Task: estimate the r2SCAN result for CaPPt (#187).
Answer: volume 19.9 A^3/atom

Q: What does r2SCAN give for Mo₃PtRh₆ (#11)?
A: The volume is 14.3 A^3/atom.

Task: estimate the r2SCAN result for Ga₃Pt₂Sr₄ (#12).
Answer: volume 27.1 A^3/atom

Q: What does r2SCAN give for Ce₂RuZn₄ (#129)?
A: The volume is 18.8 A^3/atom.

Task: estimate the r2SCAN+U result for Ca3Cr3(PO4)4 (P-1).
Answer: volume 12.8 A^3/atom
Experimentally, Ca3Cr3(PO4)4 (P-1) has a volume of 12.71 Å³/atom (diffraction).

Q: What does r2SCAN+rVV10 give for Bi₅Cl₁₂Ga₃ (#167)?
A: The volume is 29.8 A^3/atom.
Measurements on Bi5Cl12Ga3 (R3c) find a volume of 30.19 Å³/atom (diffraction).

Task: estimate the r2SCAN+rVV10 result for C13H15Cl4N3O2Sn (P-1).
Answer: volume 11.4 A^3/atom

Task: estimate the r2SCAN result for AuBaGa₂ (#63).
Answer: volume 24.8 A^3/atom

Task: estimate the r2SCAN+rVV10 result for Cs3BiO4 (Imm2).
Answer: volume 26.5 A^3/atom

Task: estimate the r2SCAN result for CaAl2O(BO3)2 (R32).
Answer: volume 13.1 A^3/atom

Task: estimate the r2SCAN+U result for F₄NpO₂Rb₂ (#12).
Answer: volume 17.9 A^3/atom

Task: estimate the r2SCAN+rVV10 result for Fr2Cr3Se6 (C2/m).
Answer: volume 27.5 A^3/atom

Task: estimate the r2SCAN+rVV10 result for PbS (#139).
Answer: volume 28.5 A^3/atom
Experiment gives PbS (Fm-3m) a volume of 25.98 Å³/atom (200 K, diffraction).

Q: What does r2SCAN+rVV10 give for Br₆CdMgTl₂ (#148)?
A: The volume is 29.8 A^3/atom.

Task: estimate the r2SCAN result for La₂Mn₃P₄Rh (#115).
Answer: volume 18.3 A^3/atom

Task: estimate the r2SCAN+rVV10 result for AsBr₆CsSn (#149).
Answer: volume 40.1 A^3/atom

Task: estimate the r2SCAN result for Ag₇Au₂ (#189).
Answer: volume 17.5 A^3/atom

Q: What does r2SCAN give for RuVZr (#74)?
A: The volume is 16.3 A^3/atom.

Q: What does r2SCAN give for FeGe₂ (#225)?
A: The volume is 16.1 A^3/atom.

Q: What does r2SCAN give for NNi₃Ti₃ (#227)?
A: The volume is 11.8 A^3/atom.

Q: What does r2SCAN give for Al₅Co₄V (#123)?
A: The volume is 12.1 A^3/atom.

Task: estimate the r2SCAN result for CuLi₄O₆Os (#5).
Answer: volume 8.8 A^3/atom

Task: estimate the r2SCAN+rVV10 result for Cs4Ce3ThTe8 (R-3m).
Answer: volume 41.8 A^3/atom

Task: estimate the r2SCAN+rVV10 result for K10O3Br4 (I4/mmm).
Answer: volume 28.6 A^3/atom

Q: What does r2SCAN give for AlO₆OsSr (#149)?
A: The volume is 13.1 A^3/atom.

Q: What does r2SCAN give for HfPt₉Ti₂ (#123)?
A: The volume is 15.4 A^3/atom.

Task: estimate the r2SCAN result for InLi₃O₈P₂ (#12).
Answer: volume 10.1 A^3/atom

Task: estimate the r2SCAN result for InNScY₂ (#123).
Answer: volume 20.8 A^3/atom

Task: estimate the r2SCAN result for Au₄Ba₂Sn₃Zn (#115).
Answer: volume 25.4 A^3/atom

Q: What does r2SCAN give for FeLiN (#62)?
A: The volume is 11.2 A^3/atom.

Q: What does r2SCAN+rVV10 give for Cl₄F₂SnTl₂ (#12)?
A: The volume is 24.2 A^3/atom.

Q: What does r2SCAN give for La7Rh4Pt (Cm)?
A: The volume is 28.2 A^3/atom.